Computed values

| formula | symmetry | system | lab value | theory | remark | result |
|---|---|---|---|---|---|---|
| Sn3N4 | I-43d, no. 220 | - | - | PBE | - | mean atomic volume 15.3 Å3/atom |
| B2 YAu | Pm-3m, no. 221 | - | - | PBE | - | D(E) averaged from about 0.2 eV below to about 0.2 eV above EF 0.604 states/eV per atom; avg. Fermi velocity vF 6.057 10⁵ m/s; direction-averaged ωp 5.217 eV; ρ0λ averaged over transport directions 12.44 10⁻¹⁶ Ω m² |
| WSe3 | P6/mmm | at 8 GPa | - | PBE | - | mean atomic volume 29.3 Å3/atom |
| TeMoO6 | P4/mmm, no. 123 | - | - | PET-OMAD-S (machine-learned potential) | without LO-TO splitting | highest Γ-point phonon frequency 832 cm⁻¹ |
| GeSb4S4 | P-3m1, no. 164 | - | - | rev-vdW-DF2 | - | ρ 5.121 g/cm³; ⟨dNN⟩ 2.756 Å; cell parameter a 4.001 Å; average S-site bond length (first coordination sphere) 2.789 Å |
| chalcopyrite ZnGeP2 | - | - | smallest direct gap 2.37 eV (chalcopyrite, 300 K, A transition, pseudodirect material) | r²SCAN+rVV10 | - | calculated lowest direct bandgap 1.559 eV |
| wurtzite CdSe | P63mc, no. 186 | +2% strain applied along the [0001] axis | - | PBE | - | strain energy 2.007 meV/atom; uniaxial tensile stress (negative in compression) 1.117 GPa |
| Sc2NbSbO8 | Cm, no. 8 | - | - | PBEsol | - | Voigt–Reuss–Hill shear modulus 51.58 GPa; Hill-averaged Young's modulus 139.5 GPa; ν_VRH 0.352; polycrystalline P-wave velocity 7.172 km s⁻¹; aggregate shear-wave velocity VS 3.429 km s⁻¹ |
| CuZnCr4O8 | I-4m2, no. 119 | +3.6% equibiaxial strain in (100) | - | PBEsol | - | D(E) averaged from about 0.4 eV below to about 0.4 eV above EF 0.366 states/eV per atom; near-EF spin polarization -14.92 %; maximum site-projected spin moment 2.241 μB; strain energy 21.00 meV/atom |
| eskolaite (Cr2O3) | - | -2% equibiaxial strain in (0001) | - | PBEsol | - | magnetic moment 0.00 μB per atom |
| TaPtSe4 | P2/m, no. 10 | - | - | r²SCAN+D3(BJ) | - | ρ 8.444 g/cm³; ⟨dNN⟩ 2.546 Å; cell parameter a 5.958 Å; unit cell dimension b 3.640 Å; lattice parameter c 6.274 Å; ∠(a, c) of the conventional cell 90.23 degrees |
| Cu2CdWO4 | I4mm, no. 107 | P = 16 GPa | - | PET-MAD-S 1.6 (machine-learned potential) | - | mean atomic volume 11.3 Å3/atom |
| Ga7AlP8 | P-4m2 | - | - | MACE-MPA-0 (machine-learned potential) | - | mean atomic volume 20.9 Å3/atom |
| 4H-PbI2 | P63mc | - | PbI2 (P63mc): band gap 2.54 eV (nanostructure, 6 nm, 4 K, band-edge exciton photoluminescence peak wavelength) | SCAN | - | calculated band gap Eg 2.50 eV |
| ordered Nb0.5Ta0.5Te2 | P-6m2, no. 187 | - | - | rev-vdW-DF2 | - | ρ 8.076 g/cm³; ⟨dNN⟩ 2.805 Å; cell parameter a 3.662 Å; lattice parameter c 13.88 Å; average nearest-neighbor distance at the 6-coordinate Ta site 2.804 Å |
| GaAlAsP | Pm, no. 6 | -1.5% strain applied along the [010] axis | - | PBEsol | - | calculated band gap Eg 0.98 eV |
| ordered CdS0.5Se0.5 | Cm, no. 8 | Cm atomic arrangement with 44% mixed pairs | - | revPBE+D3(BJ) | - | formation energy -0.59 eV atom⁻¹ |
| HfSi3O8 | C222, no. 21 | - | - | PBEsol | - | mean atomic volume 9.9 Å3/atom |
| Mg4Zn3O7 | R-3m, no. 166 | - | - | r2SCAN | - | conduction-band effective mass 0.37 m_0 |
| beta-SiBr4 | - | P = 1.5 GPa | - | rev-vdW-DF2 | doubtful | directional harmonic mean hole mass ⟨1/mh*⟩⁻¹ 1.796 m_0 |
| PdNiSi2 | P21/m, no. 11 | - | - | r²SCAN+rVV10 | doubtful: it includes the strain energy of another functional's geometry | formation energy -0.48 eV atom⁻¹ |
| Mg3Sb2P4 | P-43m, no. 215 | +3.6% biaxial strain parallel to (001), zero out-of-plane strain | - | MACE-MPA-0 (machine-learned potential) | - | lowest optical phonon frequency at Γ (imaginary shown as negative) 89.18 cm⁻¹ |
| ζ-Mn2N | - | +2.4% [001] uniaxial strain, lateral dimensions fixed | - | PW91 | - | magnetic moment 1.33 μB per atom |
| Cs3Ag3Bi2 | P-6m2, no. 187 | - | - | r2SCAN | - | ρ 5.678 g/cm³; ⟨dNN⟩ 3.286 Å; cell parameter a 5.814 Å; lattice parameter c 11.39 Å; average Cs-site bond length (first coordination sphere) 3.818 Å |